At the DFT (r2SCAN) level, Ga2Al3P2Sb3 (R3m) (at 1.5 GPa) shows a volume of 24.9 Å^3/atom.

According to PET-OMAD-S (machine-learned potential), SrMg₂N₂ (No. 164) has a volume of 14.2 Å^3/atom.

According to TM, Mg2Y2HgAu3 (I4mm) has a volume of 20.5 Å^3/atom.

At the DFT (PBEsol) level, InGa₂AlP₄ (No. 38) shows a volume of 21.5 Å^3/atom.

According to DFT (r2SCAN), PbZn4SeTe4 (I4/mmm) has a volume of 24.8 Å^3/atom.

According to MACE-MPA-0+D3(BJ) (machine-learned potential), ZnCd₃O₂S₂ (No. 5) has a volume of 18.9 Å^3/atom.

At the PET-MAD-S 1.6 (machine-learned potential) level, SrRuRhAs₂ (No. 119) shows a volume of 20.1 Å^3/atom.

According to PET-OMAD-S (machine-learned potential), CsRbAgSb (Ama2) (+1.5% biaxial strain in the (001) plane) has a volume of 39.3 Å^3/atom.

According to hybrid DFT (HSE06), SnSi₄Ge₅ (No. 160) has a volume of 22.7 Å^3/atom.

According to DFT-LDA, BrF5 (Cmc21) has a volume of 12.9 Å^3/atom.

At the DFT (PBEsol) level, Pd₂AuCu₃ (No. 123) shows a volume of 13.3 Å^3/atom.

At the MACE-MPA-0 (machine-learned potential) level, RbZnP (P63/mmc) shows a volume of 27.5 Å^3/atom.

According to r2SCAN+D3(BJ), NbBSe (No. 166) (uniaxial strain ε = +0.75% along [11̄00]) has a volume of 15.0 Å^3/atom.

According to bond-order (force field), Cd₂SeTe (No. 122) has a volume of 30.6 Å^3/atom.

In experiments on TaS2 (Fmm2), the volume is 35.06 Å³/atom (diffraction). At the rVV10 level, 4Hb-tantalum(IV) sulfide shows a volume of 19.8 Å^3/atom.

According to WC, CaCuO₂ (No. 123) ((110) in-plane biaxial strain of +0.8%) has a volume of 11.7 Å^3/atom.

At the hybrid DFT (HSE06) level, CaLa₂Ir (No. 160) (at 6 gigapascals) shows a volume of 31.7 Å^3/atom.

According to vdW-DF3-opt2, MgZn₃Se₄ (No. 160) has a volume of 23.4 Å^3/atom.

At the BEEF-vdW level, NiBiIn₄ (No. 123) shows a volume of 27.3 Å^3/atom.

At the hybrid DFT (HSE06) level, Y₆Co₄NiPd (No. 139) (uniaxial strain ε = +2.4% along [100]) shows a volume of 20.9 Å^3/atom.

According to rev-vdW-DF2, MgCd₃Te₄ (No. 160) has a volume of 35.7 Å^3/atom.

At the DFT (r2SCAN) level, Sr2SnO3F2 (P4/nmm) shows a volume of 15.2 Å^3/atom.

According to rMS-RPBEl, Zr₂GaC (No. 160) has a volume of 17.1 Å^3/atom.

At the hybrid DFT (HSE06) level, AuSnAs (No. 5) shows a volume of 25.3 Å^3/atom.

According to DFT (r2SCAN), BaSr2CaO4 (Cmmm) has a volume of 17.2 Å^3/atom.

According to DFT (PBEsol), LiAgB₂S₄ (No. 82) has a volume of 15.1 Å^3/atom.

At the DFT-LDA level, LaPtSbO₆ (No. 149) shows a volume of 13.4 Å^3/atom.

According to r2SCAN+D3(BJ), I₄Br₃F (No. 44) has a volume of 35.8 Å^3/atom.

At the DFT-LDA level, ZrTiTe₄ (No. 10) shows a volume of 27.0 Å^3/atom.

According to DFT (PBEsol), MgInAlTe₄ (No. 82) has a volume of 33.4 Å^3/atom.

At the r2SCAN+SOC level, GaAl2BAs4 (Pm) shows a volume of 20.4 Å^3/atom.

At the DFT (PBEsol) level, TaV₂C (No. 194) shows a volume of 12.5 Å^3/atom.